Q: What does revTPSS give for MoSi2-type Al<sub>2</sub>Os?
A: The theoretical E<sub>g</sub> is 0.33 eV.

In experiments on SbAs (R-3m), the volume is 25.35 Å³/atom (diffraction).
Task: estimate the revPBE result for SbAs (R3m).
Answer: V/N 27.8 Å³/atom

Measurements on SnO (P4/nmm) find a formation enthalpy of -286.2 kJ/mol (298 K).
Q: What does B3LYP give for alpha-tin monoxide (remark: it relaxed far from the starting structure)?
A: The enthalpy of formation is -1.29 eV/atom.

Task: estimate the RPBE result for PdH (Fm-3m).
Answer: C<sub>33</sub> 179 GPa, C<sub>44</sub> 58.4 GPa and C<sub>66</sub> 58.4 GPa

As measured, CaF2 (Fm-3m) has a longitudinal speed of sound of 6.68 km/s (fluorite, isotropic polycrystalline average), a transverse speed of sound of 3.665 km/s (fluorite, 295.5 K, Hill average of single-crystal constants, pulse ultrasonic) and a Debye temperature of 474 K (from Debye-type fit to thermal expansion).
Q: What does rVV10 give for CaF2 (Fm-3m)?
A: The longitudinal sound velocity is 6.68 km s⁻¹, the speed of sound (shear) is 3.59 km s⁻¹ and the T<sub>Debye</sub> is 496 K.

Task: estimate the AM05 result for perovskite samarium scandate.
Answer: G (polycrystalline average) 85.3 GPa, E<sub>iso</sub> 219 GPa, orientation-averaged Poisson's ratio 0.286, C<sub>11</sub> 305 GPa, C<sub>12</sub> 117 GPa and C<sub>13</sub> 129 GPa

Measurements on Mg3Sb2 (P-3m1) find a = 4.582, c = 7.244 Å (hexagonal).
Task: estimate the DFT (LDA) result for α-magnesium antimonide.
Answer: length of lattice vector a 4.500 Å and lattice parameter c 7.110 Å

As measured, CuAs2O4 (P42/mbc) has a highest zone-centre phonon of 810 cm⁻¹ (micro-Raman).
Q: What does optB88-vdW give for copper(II) metaarsenite (P4<sub>2</sub>/mbc) (remark: without LO-TO splitting)?
A: The highest Γ-point phonon frequency is 728 cm-1.